BaAg2S2(11-20) (space group #164), 6.5 Å thick film by GGA-PBEsol -> mean nearest-neighbor separation 2.606 Å, z_max − z_min of the slab's atomic positions 4.599 Å, shortest interatomic distance d_min 2.476 Å
NbSiC2 (space group #186), N on the C site (next to 3 Nb and 1 Si), substitution level 1/16 by DFT-LDA -> near-Fermi-level density of states (DOS, window half-width ≈ 0.4 eV) 0.387 states/eV per atom
RbTl2Bi (space group #139), neutral Rb vacancy, 32-atom simulation cell, -0.8% equibiaxial strain parallel to (001) by GGA-PBE -> mean outward displacement of first-shell atoms from the defect site -0.318 Å, greatest distance moved by any host atom 0.318 Å
WC-type tungsten mononitride(11-20), 5.7 Å thick film by r2SCAN+rVV10 (remark: doubtful) -> near-Fermi-level density of states (DOS, window half-width ≈ 0.2 eV) 0.246 states/eV per atom
ordered Ta0.5Nb0.5SSe, neutral Se-on-S antisite defect in a sheet, calculated in a cell of 36 atoms by GGA-PBE -> near-Fermi-level density of states (DOS, window half-width ≈ 0.4 eV) 0.492 states/eV per atom
TlTaS3 (space group Pnma), (010) surface, 6.9 Å film by rev-vdW-DF2 -> IP 6.2 eV
β-gallium monosulfide (space group #194) by HSE06@PBE -> calculated energy gap 2.3 eV; vs experiment: band gap 2.55 eV (derivative of transmittance and reflectance spectra)
Ga3AlN3P (space group #8) by r²SCAN -> electron band mass 0.19 m0